SrSnNb2O6 (space group P4/mmm, #123) | RPBE (remark: doubtful: it includes the strain energy of another functional's geometry) | ΔEf -2.2 eV/atom
Y2ScNb (space group Pmm2, #25) | rVV10 (remark: doubtful: it includes the strain energy of another functional's geometry) | ΔEf 0.3 eV/atom
SbNbP2I2 (space group P-6m2) | PBE+D3(BJ) | ΔEf 0.1 eV/atom
ScAlN2 (space group R-3m) | LDA | ΔEf -2.0 eV/atom
InAgO (space group P4/mmm, #123) | WC | ΔEf -0.3 eV/atom
SnGeSc4Se4Te4, free-standing 2D crystal | PBEsol | ΔEf -1.1 eV/atom
GaAl5N6 (space group P3m1, #156) | PBE (remark: doubtful: it includes the strain energy of another functional's geometry) | ΔEf -1.2 eV/atom
Ga4TeSe2S (space group P3m1, #156) | r2SCAN+D3(BJ) | ΔEf -0.6 eV/atom
HfTiS6, free-standing 2D crystal | MACE-MPA-0 (machine-learned potential) | ΔEf -1.1 eV/atom
CuI (space group P-3m1, #164) | LDA | ΔEf -0.4 eV/atom [experimental value: CuI (marshite, F-43m): formation enthalpy -67.8 kJ/mol (298 K)]
Ta3W2C5 (space group I4/mmm, #139) | PBE | ΔEf -0.3 eV/atom
TaWNi3Cu (space group R3m, #160) | MACE-MPA-0 (machine-learned potential) | ΔEf 0.0 eV/atom
Al4GaN5 (space group R3m, #160) | revPBE+D3(BJ) (remark: doubtful: it includes the strain energy of another functional's geometry) | ΔEf -1.3 eV/atom
Co2OTe (space group P3m1, #156) | PBE (remark: doubtful: it includes the strain energy of another functional's geometry) | ΔEf -0.2 eV/atom
W3Ta4 (space group R-3m, #166) | AM05 (remark: doubtful: it includes the strain energy of another functional's geometry) | ΔEf 0.3 eV/atom
SnMoSe4 (space group P21/m) | PBE+D3(BJ) | ΔEf -0.4 eV/atom
TaWS2Se2 (space group P3m1) | PBE+D3(BJ) | ΔEf -0.8 eV/atom
SnO (space group Cmc21, #36) | vdW-DF | ΔEf -1.3 eV/atom [experimental value: SnO (P4/nmm): formation enthalpy -285.8 kJ/mol (298 K, Barin thermochemical tables)]
Nb5C2N3 (space group R-3m, #166) | PET-MAD-S 1.6 (machine-learned potential) | ΔEf -1.0 eV/atom
Ir3Co5 (space group Cmm2, #35) | PET-OMat-S (machine-learned potential) | ΔEf 0.0 eV/atom
Au2ZnGeS4 (space group I-42m, #121) | MACE-MPA-0 (machine-learned potential) | ΔEf -0.2 eV/atom
WMoO6 (space group P6/mmm) | PBEsol (remark: doubtful: it includes the strain energy of another functional's geometry) | ΔEf -2.1 eV/atom
ZnZr2NiIn (space group Cmmm, #65) | PET-OMat-S (machine-learned potential) | ΔEf -0.4 eV/atom
YAg5 (space group P6/mmm, #191) | MACE-MPA-0 (machine-learned potential) | ΔEf -0.1 eV/atom